NbTi3Si2Ge2 [Pmmm] was studied in AM05, where its electronic DOS in a window of about ±0.2 eV centered on the Fermi energy equals 0.627 states/eV per atom.
Within DFT (LDA), NbTi3Si4 [Pmmm] (+1.5% biaxial strain in the (100) plane) is found to have an electronic DOS in a window of about ±0.2 eV centered on the Fermi energy of 0.568 states/eV per atom, an energy relative to the unstrained structure of 4.440 meV atom⁻¹ and a direction-averaged in-plane stress σip (positive for tension) of 3.256 GPa.
Within HSEsol, Si4Ge3Sn [Pmm2] is found to have a calculated electronic band gap of 0.53 eV.
Within DFT-PBEsol, AlB4N3As2 [Cm] is found to have an average distance from the As site to its 2 nearest neighbors of 2.145 Å.
Within rev-vdW-DF2, ZnCl2 [C2/m] is found to have a ρ of 3.552 g/cm^3, a mean NN distance of 2.473 Å, a lattice parameter along the a axis of 6.169 Å, a unit-cell edge length b of 3.562 Å, a c-axis lattice parameter of 6.157 Å and a conventional unit cell angle β of 109.7 deg. Measurements on ZnCl2 (phase not stated) find a density of 2.907 g/cm³ (298 K).
PdPtGe [P-62m] was studied in MS2, where its cell volume per atom equals 15.0 Å3/atom.
Within DFT-PBE, InAgP2C2 [P-3m1] (external pressure of 3 GPa) is found to have an electronic DOS in a window of about ±0.2 eV centered on the Fermi energy of 0.202 states/eV per atom.
Within DFT-PBEsol, Sn2SSe [R-3m] (at the lattice parameters of Pb2SSe) is found to have a mean NN distance of 2.981 Å and an average distance from the Sn site to its 6 nearest neighbors of 3.001 Å.
Within DFT-PBE, rock-salt LaSe is found to have a bulk modulus K of 69 GPa. Experimentally, it has a bulk modulus of 74 GPa (powder, synchrotron X-ray diffraction in a diamond anvil cell).
Sn4Cd2S3Se3 [P2/m] ((100) plane strained biaxially by +3%) was studied in DFT-PBEsol, where its distance from Se to its farthest first-shell neighbor equals 3.003 Å and its out-of-plane strain ε⊥ for the (100) orientation equals -3.038 %.
Within DFT-r2SCAN, Mo2NbW [P2/m] (at the lattice parameters of TaNbMo2) is found to have an electronic DOS in a window of about ±0.2 eV centered on the Fermi energy of 0.420 states/eV per atom and a mean magnitude of the group velocity on the Fermi surface of 7.712 10⁵ m/s.
FeCo2NiB4 [Pm] was studied in PET-OMat-S (machine-learned potential), where its cell volume per atom equals 7.8 Å3/atom.
Within MS2, GaAl2InPAs3 [Pm] ((001) plane strained biaxially by +0.5%) is found to have an energy relative to the unstrained structure of 0.553 meV atom⁻¹ and a direction-averaged in-plane stress σip (positive for tension) of 0.761 GPa.
Within PBE+rVV10L, Ni3Co3FeGe [P4mm] is found to have an electronic DOS in a window of about ±0.2 eV centered on the Fermi energy of 0.909 states/eV per atom, a spin polarization near the Fermi level of -39.97 % and a maximum atom-resolved spin moment of 2.533 μB.
Within DFT-PBE, ZnCdTe2 [P3m1] ((0001) plane strained biaxially by +1%) is found to have a calculated electronic band gap of 0.65 eV.
Within DFT-PBE, anatase-type SnO2 is found to have a me* of 0.21 m0. In the lab, SnO2 (P42/mnm) shows an electron mass of 0.3 m_e (density-of-states).
Within DFT-r2SCAN, LaGe2 [P6/mmm] is found to have a calculated electronic band gap of 0.00 eV. When LaGe2 (ThSi2 type (tI12), I41/amd) is measured, the band gap is 0 eV (a metal, no gap).
Within GW (G0W0 from PBE), AlGa3N4 [P3m1] (-0.75% uniaxial strain along [11-20]) is found to have a calculated electronic band gap of 3.58 eV. In experiments on Al0.25Ga0.75N (alloy), the optical gap is 4.2 eV (film, nanostructure, 10 K, approximate absorption edge, waveguide layer in GaN quantum dot heterostructure, photoluminescence excitation).
Cd4MgS5 [I-4] was studied in DFT (LDA), where its calculated electronic band gap equals 1.25 eV.
NiCo2Fe [P-6m2] was studied in SevenNet-l3i5 (machine-learned potential) (remark: without LO-TO splitting), where its ω_max(Γ) equals 322 cm⁻¹.
Fe4SbP [P4mm] was studied in DFT-PBE, where its electronic DOS in a window of about ±0.4 eV centered on the Fermi energy equals 0.947 states/eV per atom and its maximum atom-resolved spin moment equals 2.474 μB.
Within DFT-PBE, In2AsP [P-4m2] (ε_[001] = +1%, uniaxial) is found to have a cell volume per atom of 28.1 Å3/atom.
Within DFT-PBE, GeSi3O8 [C2/m] ((100) plane strained biaxially by +0.5%) is found to have a me* of 0.41 m0.
Within DFT (LDA), IrTaS4 [P2/m] (remark: doubtful: it includes the strain energy of another functional's geometry) is found to have a ΔHf of -0.81 eV/atom.
Within DFT-r2SCAN, SnPI [Cm] (+3.38% shear, axes [010] and [001]) is found to have an energy relative to the unstrained structure of 1.766 meV atom⁻¹ and a τ_shear of 0.521 GPa.
Within GLLB-SC, TaAlO4 [P-4m2] (external pressure of 1.5 GPa) is found to have a calculated smallest direct gap of 5.328 eV.
GeSi5 [Imm2] (at 2 GPa) was studied in DFT (LDA) (remark: without LO-TO splitting), where its ω_max(Γ) equals 522 cm⁻¹.
AlGa4SbAs4 [R3m] was studied in DFT-r2SCAN (remark: doubtful: it includes the strain energy of another functional's geometry), where its ΔHf equals -0.42 eV/atom.
Within DFT-PBEsol, Co11Rh [Pmm2] (external pressure of 15 GPa) is found to have a net magnetization of 1.43 Bohr magnetons per atom.
TiSiO4 [I41md] was studied in DFT-PBEsol, where its cell volume per atom equals 9.1 Å3/atom.
Within PBE+U, ZnPb2S2Se [P3m1] is found to have a cell volume per atom of 24.4 Å3/atom.
Within DFT-PBEsol, NiPdPtMn [Pmmm] is found to have a net magnetization of 1.14 Bohr magnetons per atom.